Calculated properties

## C8H7ClO2Ru (space group #2)
r²SCAN+rVV10 results
remark: doubtful
average electron effective mass: 3.07 m_e

## Cd2Zn3S2Te3 (space group #160), (0001) in-plane biaxial strain of +1%
DFT-r2SCAN results
cell volume per atom: 27.6 Å³/atom

## MnHgCoF6 (space group P42nm)
PBE+U results
cell parameter a: 5.026 Å
c-axis length: 10.24 Å

## MnGe4Se5 (space group #79)
PET-OMat-S (machine-learned potential) results
remark: not the ground state
elastic stiffness coefficient c11: 104.4 GPa
elastic stiffness coefficient c12: 19.54 GPa
elastic stiffness coefficient c13: 11.22 GPa
elastic stiffness coefficient c33: 62.30 GPa
elastic stiffness coefficient c44: -16.70 GPa

## germanium disulfide (space group #122)
DFT-HSE06 results
cell volume per atom: 24.7 Å³/atom
experiment: volume = 22.88 Å³/atom (diffraction)

## MgZrPt4Ga2 (space group #38)
DFT-r2SCAN results
maximum distance from Zr to its first-shell neighbors: 2.989 Å

## Pb4SSe2Te (space group I-42m)
SCAN0 results
calculated Eg^dir: 1.736 eV

## Zr3InN (space group Pm-3m), -3% uniaxial strain along [001]
AM05 results
remark: doubtful
elastic strain energy: 2.732 meV/atom

## potassium uranate (space group #139), (100) in-plane biaxial strain of +1%
DFT-PBEsol results
elastic strain energy: 1.603 meV/atom
average in-plane normal stress (+ tensile, − compressive): 1.423 GPa

## CrRh4RuAl2 (space group #123)
SevenNet-l3i5 (machine-learned potential) results
heat of formation: -0.49 eV per atom

## Rh3Pt (space group #139)
DFT-PBEsol results
mass density: 15.07 g cm⁻³
mean NN distance: 2.693 Å
cell parameter a: 3.814 Å
c-axis length: 15.27 Å
average distance from the Rh site to its 12 nearest neighbors: 2.697 Å

## Sn8SiC7 (space group #156), P = 2 GPa
r²SCAN+rVV10 results
cell parameter a: 3.173 Å
c-axis length: 31.21 Å
mass density: 6.478 g cm⁻³
mean NN distance: 2.036 Å
mean radius of the first coordination shell around the tin site: 2.173 Å

## Fe2Ni4SeS3 (space group #8)
DFT-r2SCAN results
cell volume per atom: 12.5 Å³/atom

## Pu4BiPb3 (space group #221)
DFT-PBEsol results
remark: not the ground state
net spin moment: 2.67 μB per atom

## ordered Ge0.4Si0.6 (space group #74), (010) in-plane biaxial strain of +1%
DFT-r2SCAN results
maximum distance from Si to its first-shell neighbors: 2.418 Å
perpendicular strain ε⊥ along the (010) normal: -0.408 %

## MgMnSe2 (space group #123), P = 2.5 GPa
DFT (LDA) results
remark: not the ground state
cell volume per atom: 17.7 Å³/atom